| compound | symmetry | system | method | remark | result | experiment |
|---|---|---|---|---|---|---|
| KO4I | I41/a | (001) surface, 13.0 Å film | DFT (PBE) | - | surface energy 0.13 J/m2 | - |
| Cd2SnO4 | - | (010)-oriented slab, about 10 Å thick, with germanium in place of the outermost cadmium | SCAN | - | E_vac − E_VBM 6.32 eV | - |
| Rh3Pb2Se2 | R-3m, #166 | neutral Rh-on-Pb antisite defect (Rh(Pb)) (6-fold site), supercell of 28 atoms | r2SCAN meta-GGA | - | average outward movement of the atoms coordinating the defect site 0.204 Å; displacement d_max of the most displaced host atom 0.348 Å | - |
| LiNiO6I | P312, #149 | (11-20)-oriented surface, t_film = 9.9 Å | vdW-DF2 | - | E_vac − E_VBM 7.43 eV | - |
| CrNiTe2 | Imm2, #44 | (010)-oriented surface, t_film = 5.7 Å | DFT (PBEsol) | - | density of states within about 0.2 eV of the Fermi energy 0.847 states/eV per atom; spin polarisation of the electronic states near the Fermi level 16.56 %; highest spin magnetic moment among all atomic sites 4.173 μB | - |
| PtNiSi2 | Pmc21, #26 | - | DFT (PBEsol) | - | a-axis lattice constant 3.429 Å; b-axis length 5.785 Å; c 5.372 Å; ρ_calc 9.659 g/cc; average nearest-neighbor distance 2.316 Å; separation of the closest pair of atoms 2.295 Å | - |
| CuPt-ordered GaAlAs2 | R3m | (11-20) surface, 6.1 Å film | PBE+D3(BJ) | - | E_vac − E_VBM 5.19 eV | - |
| TiMoSi | Ima2, #46 | substitutional Al on the Si site (Al(Si)), 1-in-8 replacement | r2SCAN meta-GGA | - | density of states within about 0.4 eV of the Fermi energy 0.710 states/eV per atom | - |
| Cd5S2SeTe2 | Cm, #8 | - | r2SCAN meta-GGA | - | a-axis lattice constant 7.589 Å; b-axis length 4.382 Å; c 18.12 Å | - |
| Sr2Ca2SiGe | Pmn21, #31 | (100)-oriented surface, t_film = 9.8 Å | DFT (PBEsol) | - | electron affinity χ 2.67 eV | - |
| Ta3W3C5 | Cm, #8 | - | DFT (PBEsol) | - | density of states within about 0.4 eV of the Fermi energy 0.392 states/eV per atom | - |
| Ga2PN | P3m1, #156 | - | DFT (PBE) | - | density of states within about 0.4 eV of the Fermi energy 0.076 states/eV per atom | - |
| Ca2Au2Pb | P4/mbm, #127 | - | PET-OMat-S (machine-learned potential) | doubtful: it relaxed to a cell whose proportions differ from the given one's by over 8% | formation energy from the elements -0.73 eV atom⁻¹ | - |
| Ti3CN2 | Immm, #71 | (001)-oriented surface, t_film = 13.5 Å | r2SCAN meta-GGA | - | work function 2.82 eV | - |
| YSc2N3 | Immm, #71 | (010)-oriented surface, t_film = 6.9 Å | SevenNet-0 (machine-learned potential) | - | surface energy 1.15 J/m2 | - |
| In4BAs2Sb3 | Cm, #8 | neutral In vacancy defect (Vac(In)) (next to 1 As and 3 Sb), supercell of 30 atoms | DFT (PBEsol) | - | average outward movement of the atoms coordinating the defect site -0.473 Å; displacement d_max of the most displaced host atom 0.486 Å | - |
| ordered Sn0.5Si0.5O2 | P-421m, #113 | (100)-oriented surface, t_film = 8.9 Å | HSE06@PBE | - | theoretical direct band gap 3.758 eV | - |
| rocksalt LuS | - | (110)-oriented surface, t_film = 5.6 Å | DFT (PBEsol) | - | theoretical energy band gap 0.00 eV | - |
| ordered Si1.5Ge1.5N4 | R-3m, #166 | - | MACE-MPA-0 (machine-learned potential) | - | cell volume per atom 9.2 A^3/atom | - |
| TiOBr | Pmmn, #59 | - | rev-vdW-DF2 | - | cell volume per atom 17.9 A^3/atom | volume = 18.77 Å³/atom (diffraction) |
| Ru2HgSi | P4/mmm, #123 | neutral Ru vacancy defect (Vac(Ru)), supercell of 32 atoms | DFT (PBEsol) | - | density of states within about 0.4 eV of the Fermi energy 0.841 states/eV per atom | - |
| t-ZrO2 | - | (100)-oriented surface, t_film = 3.6 Å | HSE06 hybrid DFT | - | theoretical energy band gap 5.16 eV | bulk ZrO2 (tetragonal, P42/nmc): band gap = 5.8 eV |
| Si7C | P-43m, #215 | neutral C-on-Si antisite defect (C(Si)) (next to 4 Si), supercell of 32 atoms | GFN1-xTB (tight binding) | - | density of states within about 0.4 eV of the Fermi energy 0.167 states/eV per atom | - |
| RuCuGa4 | Pmmm, #47 | substitutional Pt on the Ru site (Pt(Ru)), 1-in-4 replacement | DFT-LDA | - | a-axis lattice constant 3.089 Å; b-axis length 4.400 Å; c 6.594 Å; average distance from the impurity site to the 8 nearest atoms 2.589 Å; change in cell volume per atom 0.059 % | - |